Formula, Space group, System, measured, Theory, Remark, Result
Hf3TaV2, P4mm, -, -, HSE06, -, volume per atom 19 Å³/atom
SrMgCuSi2, I-4m2, -, -, SG4, -, heat of formation -0.4 eV atom⁻¹
GaGeMn, P4/nmm, -0.8% uniaxial strain along [100], "unstrained GaGeMn (Cu2Sb type, P4/nmm): ordered moment 1.66 μB (for Mn, M(I) site)", AM05, -, "average DOS within approximately ±0.2 eV of the Fermi level 0.710 states/eV per atom; spin polarization near the Fermi level -56.62 %; largest local magnetic moment (spin contribution) 1.718 Bohr magnetons; E_strained − E_unstrained 0.292 meV per atom; uniaxial stress (+ tensile, − compressive) -0.873 GPa"
Pb5S2Se3, R-3m, -, -, LDA, without LO-TO splitting, maximum zone-center phonon frequency (no LO-TO splitting) 228 cm-1
BeSTeZn, R3m, -0.8% uniaxial strain along [0001], -, r2SCAN, -, average lateral strain 0.206 %
MnFeTe2, P-4m2, -, -, BEEF-vdW, -, volume per atom 23 Å³/atom
AlBGa2N4, P3m1, -, -, r2SCAN, -, heat of formation -0.8 eV atom⁻¹
Ba2Sb2Se5, P21/c, -, -, MACE-MPA-0 (machine-learned potential), without LO-TO splitting, maximum zone-center phonon frequency (no LO-TO splitting) 219 cm-1
HgNZr2, Cmcm, -, -, HISS, -, volume per atom 17 Å³/atom
CNTi3W, Imm2, -, -, HSE06, doubtful: it includes the strain energy of another functional's geometry, heat of formation -0.9 eV atom⁻¹
ordered Na0.5Rb0.5BiO2, C2, -, -, r2SCAN, -, ε_s 10
Al2InN3, P3m1, -, -, AM05, -, calculated VBM–CBM gap 1.0 eV
BrF2Na, P63/mmc, at 12 GPa, -, HSE06, -, calculated E_g (direct) 2.394 eV
Co2PdSn4, R-3m, -, -, HSE06, -, volume per atom 19 Å³/atom
Hf2ZrVN4, P3m1, -, -, MACE-MPA-0 (machine-learned potential), -, bulk modulus 242 GPa
Cl4K2Te, I4/mmm, -, -, LDA, -, heat of formation -1.5 eV atom⁻¹
AgHS, Aem2, -0.75% biaxial strain in the (100) plane, -, HSE06+D3, -, maximum first-shell Ag–neighbour separation r_max 2.368 Å; ε_⊥ (normal to the (100) plane) 1.282 %
Sc3AsS2Se4, Cm, "+2.25% uniaxial strain along [010], other dimensions held", -, rVV10, -, "E_strained − E_unstrained 3.765 meV per atom; uniaxial stress (+ tensile, − compressive) 2.239 GPa"
GaN2SnZr4, P-6m2, -, -, MACE-MPA-0 (machine-learned potential), -, G_H 73.81 GPa; isotropic Young's modulus in the Voigt–Reuss–Hill (VRH) scheme 190.8 GPa; C11 252.5 GPa; C12 107.0 GPa; C13 111.1 GPa; C33 216.5 GPa
Ti2NbN3, I4/mmm, -, -, LAK, doubtful: it includes the strain energy of another functional's geometry, heat of formation -1.5 eV atom⁻¹
Au4Ti, I4/m, +2.4% biaxial strain in the (110) plane, -, PET-OMAD-S (machine-learned potential), without LO-TO splitting, maximum zone-center phonon frequency (no LO-TO splitting) 206 cm-1
magnesium sulphide, R3m, -, -, HISS, -, calculated E_g (direct) 5.134 eV
KRhSe2, R-3m, on the lattice of RbRhSe2, -, evGW0@r²SCAN, -, calculated E_g (direct) 1.673 eV
Pd3Al2, I4/mmm, -, -, r2SCAN, -, frequency of the lowest Γ-point optical mode (negative values denote imaginary frequencies) 99.08 cm-1
Hf3InN4, Pm-3m, -, -, BLYP, doubtful: it includes the strain energy of another functional's geometry, heat of formation -1.2 eV atom⁻¹
MnPd5, P-62m, -, -, r2SCAN, not the ground state, frequency of the lowest Γ-point optical mode (negative values denote imaginary frequencies) 98.84 cm-1
At2Cl2Cs2Pb, I4/mmm, -1% uniaxial strain along [110], -, r2SCAN, without LO-TO splitting, maximum zone-center phonon frequency (no LO-TO splitting) 119 cm-1
NiPdSi2, P4/mmm, -, -, PBEsol, doubtful: it relaxed to a cell whose proportions differ from the given one's by over 8%, bulk modulus 181 GPa
NTi4, Cmmm, -, -, r2SCAN, -, heat of formation -0.9 eV atom⁻¹
tetragonal platinum monosulfide, -, -1.5% uniaxial strain along [100], unstrained PtS (P42/mmc): volume 18.36 Å³/atom (diffraction), revTPSS, -, volume per atom 18 Å³/atom
Br2Cl2Cs2Ge, I4/mmm, -, -, r2SCAN, -, CBM effective mass 0.28 m₀
CoIn2Sc3, P4/mmm, -2.4% biaxial strain in the (110) plane, -, PBEsol+SOC, -, calculated VBM–CBM gap 0.0 eV